First-principles data

HSE06 predicts that ordered PbS0.25Te0.75 (#123) ([001] axis strained uniaxially by +2%) has a lattice constant a of 4.520 Å, a lattice constant c of 13.04 Å, a density of 7.755 g/cm³, a mean distance to the nearest neighbour of 3.143 Å, a shortest distance from Te to its first shell of neighbours of 3.196 Å and a longest distance from Te to its first shell of neighbours of 3.467 Å.
r2SCAN gives Ga3BP4 (I-42m) a lattice constant a of 5.226 Å, a lattice constant c of 20.81 Å, a density of 4.020 g/cm³, a mean distance to the nearest neighbour of 2.148 Å, a shortest distance from P to its first shell of neighbours of 2.021 Å and a longest distance from P to its first shell of neighbours of 2.045 Å.
HSE06 gives CZTS (Cu2ZnSnS4) (#121) ([110] axis strained uniaxially by +2.25%) a lattice constant a of 5.487 Å, a lattice constant c of 10.78 Å, a density of 4.497 g/cm³, a mean distance to the nearest neighbour of 2.344 Å, a shortest distance from S to its first shell of neighbours of 2.328 Å and a longest distance from S to its first shell of neighbours of 2.426 Å. In experiments on unstrained Cu2ZnSnS4 (I-42m), a = 5.434, c = 10.856 Å (single crystal, single-crystal diffraction). In experiments on unstrained Cu2ZnSnS4 (kesterite, I-42m), the density is 4.54 g/cm³ (powder, measured density, not X-ray, direct density measurement).
r2SCAN predicts that AgIn5 (#65) ((100)-plane biaxial strain: +1.6%) has a lattice constant a of 4.470 Å, a lattice constant b of 14.29 Å, a lattice constant c of 4.634 Å, a density of 7.652 g/cm³, a mean distance to the nearest neighbour of 3.192 Å and a shortest distance from Ag to its first shell of neighbours of 3.173 Å.
r2SCAN gives CuHfInPd (#216) a lattice constant a of 6.453 Å, a density of 11.45 g/cm³ and a mean distance to the nearest neighbour of 2.794 Å.
r2SCAN predicts that ordered Ga0.2Al0.8P0.2As0.8 (#160) has a lattice constant a of 3.984 Å, a lattice constant c of 48.77 Å, a density of 3.777 g/cm³, a mean distance to the nearest neighbour of 2.429 Å, a shortest distance from Al to its first shell of neighbours of 2.375 Å and a longest distance from Al to its first shell of neighbours of 2.458 Å.
r2SCAN predicts that C5Ge7Pb4 (#6) (under 5 GPa) has a lattice constant a of 5.364 Å, a lattice constant b of 3.159 Å, a lattice constant c of 17.21 Å, a density of 7.957 g/cm³, a mean distance to the nearest neighbour of 2.059 Å and a shortest distance from C to its first shell of neighbours of 1.425 Å.
r2SCAN gives B3 magnesium telluride ([111] axis strained uniaxially by -1.5%) a lattice constant a of 6.447 Å, a density of 3.767 g/cm³, a mean distance to the nearest neighbour of 2.783 Å, a shortest distance from Te to its first shell of neighbours of 2.783 Å, a longest distance from Te to its first shell of neighbours of 2.795 Å and a mean transverse strain of 0.425 %. In experiments on unstrained MgTe (hexagonal, P63mc), the density is 3.86 g/cm³. In experiments on unstrained MgTe (zincblende, F-43m), a = 6.42 Å.
HSE06 predicts that Ca4BiTe2Br (I4/mmm) has a lattice constant a of 8.977 Å, a lattice constant b of 8.977 Å, a lattice constant c of 12.90 Å, a density of 4.499 g/cm³ and a mean distance to the nearest neighbour of 3.148 Å.
PBEsol gives Al3As3Ga5N5 (#6) a lattice constant a of 7.379 Å, a lattice constant b of 3.324 Å, a lattice constant c of 9.852 Å, a density of 4.979 g/cm³, a mean distance to the nearest neighbour of 1.930 Å and a β of the conventional cell of 91.41 °.
HSE06 predicts that Si3Ge5 (R3m) (+3% biaxial strain in the (0001) plane) has a lattice constant a of 4.066 Å, a lattice constant c of 38.28 Å, a density of 4.067 g/cm³, a mean distance to the nearest neighbour of 2.423 Å, a shortest distance from Ge to its first shell of neighbours of 2.408 Å and a longest distance from Ge to its first shell of neighbours of 2.481 Å.
r2SCAN gives AuIn (#62) a lattice constant a of 6.857 Å, a lattice constant b of 3.972 Å, a lattice constant c of 6.247 Å, a density of 12.17 g/cm³, a mean distance to the nearest neighbour of 2.810 Å and a shortest distance from Au to its first shell of neighbours of 2.810 Å.
r2SCAN gives Ba2GaInO5 (#8) ((001)-plane biaxial strain: +0.5%) a lattice constant a of 11.42 Å, a lattice constant b of 4.250 Å, a lattice constant c of 6.261 Å, a density of 6.128 g/cm³, a mean distance to the nearest neighbour of 2.101 Å and a shortest distance from Ga to its first shell of neighbours of 1.830 Å.
r2SCAN predicts that Hf3NbO8 (#65) ([001] axis strained uniaxially by +1%) has a lattice constant a of 7.095 Å, a lattice constant b of 10.05 Å, a lattice constant c of 3.598 Å, a density of 9.787 g/cm³, a mean distance to the nearest neighbour of 2.171 Å and a shortest distance from Nb to its first shell of neighbours of 2.166 Å.
HSE06+D3 predicts that C2H6Hg (#14) has a lattice constant a of 4.039 Å, a lattice constant b of 7.866 Å, a lattice constant c of 7.309 Å, a density of 3.783 g/cm³, a mean distance to the nearest neighbour of 1.204 Å and a β of the conventional cell of 119.3 °.
PBEsol predicts that Pb6S5 (#12) has a lattice constant a of 7.078 Å, a lattice constant b of 12.29 Å, a lattice constant c of 7.158 Å, a density of 7.936 g/cm³, a mean distance to the nearest neighbour of 2.909 Å and a β of the conventional cell of 109.3 °.